Calculated properties

We ran LDA on hexagonal Au2PtPd in P-6m2, no. 187 (1 + 1 superlattice) and found that its density of states within about 0.4 eV of the Fermi level is 0.643 states/eV per atom, its shear modulus (Hill average) is 55.08 GPa, its Young's modulus (Hill average) is 152.9 GPa, its elastic constant C11 is 345.7 GPa, its elastic constant C12 is 192.1 GPa and its elastic constant C13 is 163.0 GPa.
We ran GGA-PBEsol on monoclinic Zr2Hf2CN3 in Cm, no. 8 (4 + 4 superlattice) and found that its density of states within about 0.4 eV of the Fermi level is 0.271 states/eV per atom.
When AgCu3Ni2Al2 in Pmm2 is calculated with r²SCAN, the density of states within about 0.4 eV of the Fermi level is 0.440 states/eV per atom.
We ran LDA+SOC on trigonal MoReSSeTe2 in P3m1, no. 156 (1 + 1 superlattice) and found that its density of states within about 0.4 eV of the Fermi level is 0.445 states/eV per atom.
We ran GGA-PBE on orthorhombic ordered Ta0.5Nb0.5C in Pmma, no. 51 and found that its density of states within about 0.4 eV of the Fermi level is 0.422 states/eV per atom.
We ran GGA-PBEsol on orthorhombic ordered Hf0.5Ti0.5Ge in Pmma, no. 51 and found that its density of states within about 0.4 eV of the Fermi level is 0.539 states/eV per atom.
We ran GGA-PBEsol on tetragonal Zn2Al2Ni3Mn in P4mm, no. 99 (2 + 2 superlattice) and found that its density of states within about 0.4 eV of the Fermi level is 0.504 states/eV per atom, its spin polarisation near the Fermi level is -15.20 % and its largest spin moment on one atom is 2.465 μB.
When YTaGe2 in Pmc21 is calculated with r²SCAN, the density of states within about 0.4 eV of the Fermi level is 0.342 states/eV per atom.
When ZrNbC2 in P4/mmm is calculated with GGA-PBE, the density of states within about 0.4 eV of the Fermi level is 0.315 states/eV per atom.
When rock salt GdN is calculated with PW91, the density of states within about 0.4 eV of the Fermi level is 0.064 states/eV per atom, the spin polarisation near the Fermi level is 65.58 % and the largest spin moment on one atom is 7.122 μB. In the lab, GdN (Fm-3m) shows an ordered moment of 7 μB (film, 79.4 nm, for Gd, SQUID saturation magnetisation).
We ran GGA-PBEsol on Ta2NbN3 in P-62m and found that its density of states within about 0.4 eV of the Fermi level is 0.080 states/eV per atom.
We ran rSCAN on orthorhombic Ga2InAlSb4 in P222, no. 16 (1 + 1 superlattice) and found that its density of states within about 0.4 eV of the Fermi level is 0.378 states/eV per atom.
When tetragonal Ru2TaTi in P4/mmm, no. 123 is calculated with GGA-PBE (remark: doubtful), the density of states within about 0.4 eV of the Fermi level is 0.724 states/eV per atom.
We ran LDA on orthorhombic InCu2Sb in Pmn2_1, no. 31 and found that its density of states within about 0.4 eV of the Fermi level is 0.320 states/eV per atom.
We ran GGA-PBEsol on SnGe3 in Pmn21 and found that its density of states within about 0.4 eV of the Fermi level is 0.073 states/eV per atom.
We ran LDA on trigonal Nb2TiHfC2N2 in P3m1, no. 156 (1 + 1 superlattice) and found that its density of states within about 0.4 eV of the Fermi level is 0.268 states/eV per atom.
When LaGe2 in P6/mmm is calculated with optB88-vdW, the density of states within about 0.4 eV of the Fermi level is 0.601 states/eV per atom.
We ran WC on trigonal NiPtCo in P3m1, no. 156 and found that its density of states within about 0.4 eV of the Fermi level is 1.170 states/eV per atom, its spin polarisation near the Fermi level is -62.07 % and its largest spin moment on one atom is 1.830 μB.
When orthorhombic Ir2TiW in Pmm2, no. 25 is calculated with rSCAN, the density of states within about 0.4 eV of the Fermi level is 0.854 states/eV per atom.
We ran PW91 on triclinic BiPd4As2PBr4 in P1, no. 1 (1 + 1 superlattice) and found that its density of states within about 0.4 eV of the Fermi level is 0.370 states/eV per atom.
We ran rVV10 on orthorhombic InGaAsBi in Pmm2, no. 25 and found that its density of states within about 0.4 eV of the Fermi level is 0.132 states/eV per atom.
When orthorhombic BiPdCoAs in Pmm2, no. 25 is calculated with r²SCAN, the density of states within about 0.4 eV of the Fermi level is 0.675 states/eV per atom.
When TiVSiGe in Pmmm (2 + 2 superlattice) is calculated with r²SCAN, the density of states within about 0.4 eV of the Fermi level is 0.567 states/eV per atom.
We ran GGA-PBEsol on trigonal PdAg in P3m1, no. 156 (2 + 2 superlattice) (remark: doubtful) and found that its density of states within about 0.4 eV of the Fermi level is 0.727 states/eV per atom.
When trigonal Hf2SSeTe2 in P3m1, no. 156 is calculated with LDA, the density of states within about 0.4 eV of the Fermi level is 0.233 states/eV per atom.
We ran GGA-PBE on PdPtBiSn in P3m1 (1 + 1 superlattice) and found that its density of states within about 0.4 eV of the Fermi level is 0.463 states/eV per atom.
When tetragonal FeRuNbSc in P4mm, no. 99 is calculated with GGA-PBE, the density of states within about 0.4 eV of the Fermi level is 0.497 states/eV per atom and the spin polarisation near the Fermi level is 20.39 %.
We ran GGA-PBE on tetragonal ordered K0.5Na0.5Au in P4/mmm, no. 123 (remark: doubtful) and found that its density of states within about 0.4 eV of the Fermi level is 0.155 states/eV per atom.
We ran GGA-PBE on monoclinic Zr2TiHfN4 in Cm, no. 8 (1 + 1 superlattice) and found that its density of states within about 0.4 eV of the Fermi level is 0.380 states/eV per atom.
When tetragonal InBSb2 in P-4m2, no. 115 is calculated with r²SCAN+D3(BJ), the density of states within about 0.4 eV of the Fermi level is 0.108 states/eV per atom.
When ZrSnSi4C2Ge4 in Pmm2 (2 + 2 superlattice) is calculated with GGA-PBE (remark: doubtful), the density of states within about 0.4 eV of the Fermi level is 0.365 states/eV per atom.
We ran GGA-PBEsol on rhombohedral SnAlZr3Hf3 in R-3, no. 148 (2 + 2 superlattice) and found that its density of states within about 0.4 eV of the Fermi level is 1.129 states/eV per atom.